Within DFT (r2SCAN), Sr5TeSe4 (space group I4/mmm) is found to have a volume of 32 Å³ per atom.

Be2C (space group Fm-3m, no. 225) was studied in DFT (PBEsol), where its volume equals 7 Å³ per atom. Experiment gives it a volume of 6.77 Å³/atom (diffraction).

Within DFT (r2SCAN), Ba2Pb2HfZr3O12 (space group P-4m2) is found to have a volume of 15 Å³ per atom.

Within PET-OMat-S (machine-learned potential), NiPt3Ag2Cu2Al8 (space group Fmm2) is found to have a volume of 15 Å³ per atom.

Within SevenNet-l3i5+D3(BJ) (machine-learned potential), KZrSe2F (space group P2_1/m, no. 11) is found to have a volume of 25 Å³ per atom.

Within SevenNet-l3i5 (machine-learned potential), LaPdNiGe2 (space group P4/nmm, no. 129) is found to have a volume of 18 Å³ per atom.

Within PET-OMat-S (machine-learned potential), Cr6RuPd (space group Pm-3, no. 200) is found to have a volume of 12 Å³ per atom.

Within DFT (PBEsol), Y2AlCo3 (space group R-3m, no. 166) is found to have a volume of 15 Å³ per atom.

Within SevenNet-0 (machine-learned potential), inverse perovskite Ba3PbO (space group Pm-3m) is found to have a volume of 34 Å³ per atom. Experiment gives it a volume of 32.54 Å³/atom (diffraction).

Sr2ZrO4 (space group Pbam, no. 55) was studied in DFT (PBEsol), where its volume equals 15 Å³ per atom.

Within PET-MAD-S 1.6 (machine-learned potential), In6BiSb2Se3 (space group C2/m, no. 12) is found to have a volume of 27 Å³ per atom.

Within MACE-MPA-0 (machine-learned potential), Zr3Nb3Au2 (space group R32, no. 155) is found to have a volume of 19 Å³ per atom.

Within rev-vdW-DF2, ZrHf2Se6 (space group P-31m, no. 162) is found to have a volume of 25 Å³ per atom.

Within DFT (r2SCAN), Nb3MoAs6 (space group Cm, no. 8) is found to have a volume of 19 Å³ per atom.

Li2RhGa (space group F-43m, no. 216) was studied in LAK, where its volume equals 14 Å³ per atom. Measurements on Li2RhGa (F-43m) find a volume of 13.72 Å³/atom (diffraction).

Within r2SCAN+SOC, Sc6S5 (space group C2/m, no. 12) is found to have a volume of 19 Å³ per atom.